LaMnGa3 in I-4m2 | r2SCAN | energy change from FM to the most stable non-FM ordering: 89 meV per magnetic atom
Cu4TiS4 in I-42m | HSEsol | calculated direct gap Eg^dir: 2.42 eV | calculated density: 4.51 g/cm³ | E_compound − E_competing phases: 90 meV per atom
AlRuO4 in I41md | HSE06 | magnetization M: 0.00 μB/atom
NiMnSe2 in Pmma | r2SCAN | V/N: 17.9 A^3/atom
La3Cd2Al7 in R-3m | r2SCAN | formation energy: -0.43 eV per atom
PbMnF6 in R-3m | r2SCAN | magnetization M: 0.00 μB/atom
Cs4Na2O in I4/mmm | PBE | magnetization M: 0.00 μB/atom
Mo5O14Cl2 in Pc | r²SCAN+rVV10 | magnetization M: 0.00 μB/atom
Ca2IrSi2 in Immm | r2SCAN | V/N: 19.7 A^3/atom
Ca2ThBr6 in P3m1 | rev-vdW-DF2 | calculated band gap Eg: 0.17 eV
ordered In0.5Ga0.5Te in R3m | DD-r²SCANH with spin-orbit coupling | calculated band gap Eg: 1.01 eV
Dy4O4(BO3)Cl in P21/c | r²SCAN+rVV10 | calculated density: 7.49 g/cm³ | E_compound − E_competing phases: -13 meV per atom
Ba2RhCuAs2 in Pmmn | r2SCAN | V/N: 25.2 A^3/atom
Hf5NiSb2 in I4/mcm | r2SCAN | V/N: 20.3 A^3/atom
KCuZrSe3 in Cmcm | r²SCAN+rVV10 | magnetization M: 0.00 μB/atom
PrPt3In5 in Amm2 | r2SCAN (remark: 4f levels left out) | calculated band gap Eg: 0.00 eV
LaThAl2 in P21/m | r2SCAN | calculated density: 6.23 g/cm³ | E_coh per atom: 4.63 eV per atom | N(EF): 0.665 per eV per atom
GdPt4In in F-43m | PBE | calculated density: 15.53 g/cm³ | E_compound − E_competing phases: -12 meV per atom | E_coh per atom: 5.50 eV per atom | N(EF): 0.61 per eV per atom
ordered CuSe0.5S1.5 in P21/m | r²SCAN+rVV10 | calculated density: 4.62 g/cm³ | E_compound − E_competing phases: 76 meV per atom | E_coh per atom: 3.49 eV per atom | N(EF): 0.10 per eV per atom
Na2InSb in Fm-3m | HSE06 | calculated band gap Eg: 0.19 eV
Sc3NiPd2Ga3 in P-62m | r2SCAN | K0: 119 GPa
VPt3 in P63/mmc | PBE | G: 73.8 GPa | Young's modulus (Y): 201 GPa
YHfTaO6 in Pc | r2SCAN | V/N: 12.0 A^3/atom
vanadium diantimonide (VSb2) in I4/mcm, treated as non-magnetic | r2SCAN | formation energy: -0.06 eV per atom
NaHfReH6 in P3m1 | r2SCAN | magnetization M: 0.00 μB/atom
SmTl in Cmcm | PBE | V/N: 30.5 A^3/atom [experiment: SmTl (Pm-3m): volume = 28.09 Å³/atom (diffraction)]
Lu3HgN in Pm-3m | PBE | calculated density: 12.03 g/cm³ | E_compound − E_competing phases: -44 meV per atom | E_coh per atom: 4.52 eV per atom | N(EF): 0.18 per eV per atom
La2PdPtGe4Si2 in P4mm | PBEsol | V/N: 19.1 A^3/atom
Cu2B2S3 in C2/m | r2SCAN | V/N: 15.2 A^3/atom
Na2TmScO4 in R-3m | HSE06 (remark: 4f levels left out) | calculated band gap Eg: 5.96 eV
MnFe2V3O12 in Cc | r²SCAN+U | formation energy: -2.07 eV per atom
Ba6NiHgSn in Immm, no spin | r2SCAN | V/N: 42.5 A^3/atom